Computed values

PBE run on ordered Ta₀.₄Nb₀.₆N (P6̄m2) finished: enthalpy of formation = -1.1 eV atom⁻¹
PBEsol run on wurtzite-derived ZnSiN₂, +0.75% uniaxial strain along [100] finished: lowest optical phonon frequency at Γ (imaginary shown as negative) = 139.7 cm⁻¹, mean electronic dielectric constant ε∞ = 5.166, directionally averaged long-wavelength refractive index = 2.273 [expt.: ZnSiN2 (Pna21): refractive index 2.179 (film, at 676.4 nm, in the basal plane, TE min guided mode, assumed to be n_x)]
SevenNet-0 (machine-learned potential) run on half-Heusler YNiBi (remark: without LO-TO splitting) finished: highest phonon wavenumber at q = 0 (without LO–TO splitting) = 151 cm⁻¹
PBEsol run on rock-salt ScN, -3% biaxial strain in the (001) plane, other dimensions held finished: lowest optical phonon frequency at Γ (imaginary shown as negative) = 276.5 cm⁻¹
PBE run on Ga₃Al₃P₂As₄ (P3m1) (remark: doubtful) finished: electron effective mass m* = 0.11 m₀
PBE run on Fe2SSe (C222) finished: magnetic moment per atom = 0.0 Bohr magnetons per atom
LDA run on ordered PdGe₀.₄Si₀.₆ (C2/m) (remark: doubtful: it includes the strain energy of another functional's geometry) finished: enthalpy of formation = -0.4 eV atom⁻¹
GFN1-xTB (tight binding) run on 3C-SiC (F4̄3m), +1% biaxial strain in the (001) plane, other dimensions held finished: E_strain = 3.258 meV per atom, avg. in-plane stress (+ = tension) = 4.531 GPa
PBEsol run on CSi₂O₆ (C2) finished: enthalpy of formation = -2.2 eV atom⁻¹
MACE-MPA-0 (machine-learned potential) run on Ge3Si3N8 (C2) finished: θD from the mean sound velocity = 758.1 K
PBE run on Cu₂Zn (I4/mmm) finished: mass density = 8.366 g/cm3, avg. NN distance rNN = 2.591 Å, unit-cell parameter a = 2.656 Å, unit-cell parameter c = 10.84 Å, average distance from the Cu site to its 12 nearest neighbors = 2.617 Å
PET-OMat-S (machine-learned potential) run on M'-YTaO₄, +1% biaxial strain in the (010) plane finished: volume = 13 Å3/atom [expt.: unstrained YTaO4 (P2/c): volume 12.25 Å³/atom (diffraction)]
optB88-vdW run on Na₆ZnSn₂ (C2/m), +1.2% biaxial strain in the (010) plane finished: D(E) averaged from about 0.2 eV below to about 0.2 eV above EF = 0.107 states/eV per atom
PBEsol run on Mn₂PtNi₅ (Cmmm), +1% uniaxial strain along [100] finished: magnetic moment per atom = 1.2 Bohr magnetons per atom
PBEsol run on LuSi (Cmcm) finished: D(E) averaged from about 0.2 eV below to about 0.2 eV above EF = 0.456 states/eV per atom, mean Fermi speed = 5.110 10⁵ m/s
PBE+U run on TlVOF₃ (P2₁) finished: enthalpy of formation = -2.6 eV atom⁻¹
optB88-vdW run on ordered MoS₁.₅Se₀.₅ (P3m1) finished: volume = 19 Å3/atom
PET-OMAD-S (machine-learned potential) run on ordered Cd₀.₅Zn₀.₅O (P3m1) finished: lowest optical phonon frequency at Γ (imaginary shown as negative) = 65.00 cm⁻¹
PBEsol run on Sr2RuSnO6 (C2/m), +3% shear strain between [010] and [001] finished: avg. NN distance rNN = 2.094 Å, shortest Sn–X distance (X in the first shell) = 2.046 Å, largest Sn–ligand distance in the first coordination shell = 2.086 Å
PW91 run on Li2AuAs (Fm-3m) (remark: doubtful: the cell is unstable against strain in DFT) finished: elastic constant C11 = 31.32 GPa, elastic constant C12 = 70.32 GPa, elastic constant C44 = 39.90 GPa
r2SCAN+rVV10 run on ordered MoS₀.₂₅Se₀.₇₅Te (Pm), -2.4% uniaxial strain along [010] finished: E_strain = 6.624 meV per atom, stress along the uniaxial loading direction (positive for tension) = -3.893 GPa
CHGNet 0.3.0 (machine-learned potential) run on Hf₂TiO₆ (P3̄m1), at 20 GPa finished: volume = 10 Å3/atom
PBE run on Ni2VSi (Pmm2) finished: bulk modulus = 198 GPa
PBE run on TaCu (P4/nmm) finished: mass density = 13.15 g/cm3, avg. NN distance rNN = 2.667 Å, unit-cell parameter a = 3.268 Å, unit-cell parameter c = 5.782 Å, average distance from the Ta site to its 14 nearest neighbors = 2.933 Å